Simulation summary

ordered IrAl0.5Ga0.5 [Fm-3m, No. 225] / DFT-r2SCAN / formation energy from the elements: -0.75 eV per atom
WMo2 [P-1, No. 2] / DFT-r2SCAN / electronic DOS in a window of about ±0.2 eV centered on the Fermi energy: 0.511 states/eV per atom
KCu2AsO4 [I222] / DFT-HSE06 / volume: 14.6 Å^3/atom
In4AlAsSb4 [R3m], -1.5% biaxial strain in the (0001) plane / PET-OMat-S (machine-learned potential) / ΔE vs. the undeformed cell: 4.209 meV/atom / mean in-plane normal stress in the tension-positive convention: -1.375 GPa
Ni5In [Cmmm, No. 65], ↑↓↑↓ spin stacking of (100) planes / WC / net spin moment: 0.00 μ_B/atom
Ag7Pb [Fm-3m, No. 225] / N12-SX (remark: doubtful: the k-mesh, or the interpolation on it, may be too coarse) / electronic DOS in a window of about ±0.2 eV centered on the Fermi energy: 0.325 states/eV per atom
Cu2Al5 [R-3m], -0.8% biaxial strain in the (0001) plane / DFT-r2SCAN / unit-cell parameter a: 2.755 Å / c-axis length: 45.63 Å / crystal density: 4.352 g/cm3 / mean nearest-neighbour (NN) spacing: 2.633 Å / minimum distance from Cu to its nearest neighbors: 2.582 Å / distance from copper to the furthest atom in its first coordination sphere: 2.755 Å
Zr2Ta2NbCo [C2/m, No. 12] / BLYP / calculated bandgap: 0.00 eV
pyrochlore lead metastannate, at p = 6 GPa / DFT-r2SCAN / unit-cell parameter a: 10.48 Å / crystal density: 8.627 g/cm3 / mean nearest-neighbour (NN) spacing: 2.143 Å / min. NN distance for Pb: 2.563 Å [lab value: PbSnO3 (phase not stated) at ambient pressure: density = 8.1 g/cm³; PbSnO3 (Fd-3m) at ambient pressure: a = 10.719 Å (diffraction)]
Sr3LiPd3 [Cmcm, No. 63], strained +5.4% in shear between [010] and [100] / DFT-r2SCAN / electronic DOS in a window of about ±0.4 eV centered on the Fermi energy: 0.406 states/eV per atom / ΔE vs. the undeformed cell: 5.209 meV/atom / shear stress component: 1.217 GPa
ordered Lu2Si1.5Ge0.5O7 [R-3m, No. 166] / B1WC / absorption edge at α = 10 μm⁻¹: 7.242 eV / reflectance R at λ = 589 nm: 9.974 % / 589 nm refractive index: 1.923 / 589 nm extinction coefficient: 0.000 / 193 nm refractive index: 2.279 / 193 nm extinction coefficient: 0.001
AuPd4In [Cmmm, No. 65] / PET-OMat-S (machine-learned potential) / volume: 16.5 Å^3/atom
Li2YSbS4 [I-4m2, No. 119] / MACE-MPA-0 (machine-learned potential) / formation energy from the elements: -1.25 eV per atom
C6H4S4 [P-1, No. 2], at p = 4.5 GPa / SCAN / calculated smallest direct gap: 1.573 eV
ZrVW [Imma, No. 74], uniaxial strain ε = -1.2% along [001] / DFT-r2SCAN / unit-cell parameter a: 5.305 Å / lattice parameter b: 5.354 Å / c-axis length: 7.369 Å / crystal density: 10.35 g/cm3 / mean nearest-neighbour (NN) spacing: 2.779 Å / minimum distance from V to its nearest neighbors: 2.635 Å
Sc2NbSbO8 [Cmmm, No. 65] / DFT-PBEsol / hole effective mass mh* harmonically averaged over directions: 1.880 m_0 / Hill shear modulus: 91.41 GPa / aggregate Young's modulus Y (VRH): 236.8 GPa / Poisson's ratio (Hill): 0.295 / isotropic aggregate VP: 7.892 km/s